Simulation summary

Calculations on MnCoNi6 [P4/mmm] (+4.5% shear strain between [100] and [001]) with PBE yield a mean distance to the nearest neighbour of 2.443 Å, a shortest distance from Ni to its first shell of neighbours of 2.430 Å and a longest distance from Ni to its first shell of neighbours of 2.608 Å.
With PBE, we obtain for CdCs$_2$I$_6$Sn [P4/m] a volume of 46.2 Å³/atom.
With AM05, we obtain for Hf [Fm$\bar{3}$m] a bulk modulus of 108 GPa. Experimentally, Hf (hcp, P63/mmc) has a bulk modulus of 109 GPa (polycrystal, 298 K).
Calculations on AlSb with PBE+D3(BJ) yield a shear modulus (Hill average) of 30.19 GPa, a Young's modulus (Hill average) of 76.75 GPa, an elastic constant C11 of 83.17 GPa, an elastic constant C12 of 42.20 GPa and an elastic constant C44 of 39.16 GPa. Experimentally, AlSb (F-43m) has a shear modulus of 31.9 GPa, a Young's modulus of 83 GPa (polycrystal, 298 K), a C11 of 89.39 GPa (sphalerite, 300 K, ultrasonic wave propagation), a C12 of 44.3 GPa (cubic ZnS structure) and a C44 of 41.6 GPa (300 K).
Calculations on CN$_2$NbTa$_2$ [Pm] with MACE-MPA-0 (machine-learned potential) yield a formation energy of -0.72 eV/atom.
With r2SCAN+rVV10, we obtain for hexagonal LiSbZn (at 3 GPa) a mean electron effective mass of 0.32 m_e.
With PBEsol, we obtain for CdO [P6$_3$/mmc] a bulk modulus of 139 GPa. When CdO (halite, Fm-3m) is measured, the bulk modulus is 148 GPa (static compression).
Calculations on O$_2$TeY$_2$ [I4/mmm] with PBE yield a computed smallest direct gap of 2.284 eV.
Calculations on VPO5 [C2/c] with HSE06 yield a computed smallest direct gap of 2.331 eV.
Calculations on GeBi2Sb2Se7 [P3m1] with PBEsol (remark: doubtful: it includes the strain energy of another functional's geometry) yield a formation energy of -0.33 eV/atom.
Calculations on GaN with revPBE+D3(BJ) yield a volume of 11.5 Å³/atom. Experiment gives GaN (P63mc) a volume of 11.52 Å³/atom (diffraction).
With WC, we obtain for KLiTe [P4/nmm] (+3% biaxial strain in the (001) plane) a mean electron effective mass of 0.24 m_e.
With PBE, we obtain for Na2PdC2 [P-3m1] (-1% biaxial strain in the (0001) plane) an energy relative to the unstrained cell of 1.264 meV/atom and a mean in-plane stress, positive in tension of -0.673 GPa.
With PBEsol, we obtain for Al$_2$GaInO$_6$ [R3] (-2.4% uniaxial strain along [0001]) a mean transverse strain of 0.489 %.
Calculations on SrCaFe2O6 [P4/mmm] with CHGNet 0.3.0 (machine-learned potential) (remark: without LO-TO splitting) yield a highest zone-center phonon frequency of 452 cm-1.
Calculations on Ge$_3$N$_8$Zr$_3$ [R$\bar{3}$m] with SevenNet-0 (machine-learned potential) (remark: without LO-TO splitting) yield a highest zone-center phonon frequency of 807 cm-1.
Calculations on O$_9$Pb$_3$Ti$_2$Zr [P4mm] (+1% biaxial strain in the (001) plane) with HSE06 yield a computed band gap of 2.91 eV.
Calculations on HgMg$_2$STe$_3$Zn [Pmm2] (+1% biaxial strain in the (001) plane) with r²SCAN yield a mean electron effective mass of 0.15 m_e.
With PBEsol, we obtain for CoTe$_2$ [Pa$\bar{3}$] a lattice constant a of 6.204 Å, a density of 8.739 g/cm³ and a mean distance to the nearest neighbour of 2.554 Å. In the lab, it shows a = 6.318 Å (pyrite, synthesized under high pressure). In the lab, CoTe2 (marcasite, Pnnm) shows a density of 8 g/cm³ (from X-ray cell).
With PBE, we obtain for Ga2AlP3 [I-4m2] (+1.5% biaxial strain in the (001) plane, other dimensions held) an energy relative to the unstrained cell of 5.161 meV/atom and a mean in-plane stress, positive in tension of 2.585 GPa.
Calculations on cubic CsPbBr3 [Pm-3m] with PBEsol+D3(BJ) yield a volume of 39.4 Å³/atom. In the lab, CsPbBr3 (Pm-3m) shows a volume of 40.45 Å³/atom (diffraction).
Calculations on a sheet of LiO4I with PBE0@PBE yield a computed band gap of 5.55 eV.
Calculations on ordered In$_{0.8}$Al$_{0.2}$Sb [R3m] with r²SCAN yield a hole mass (harmonic mean over directions) of 0.068 m_e.
Calculations on GeHg$_2$O$_5$Sn [P3m1] with revPBE+D3(BJ) yield a computed band gap of 0.00 eV.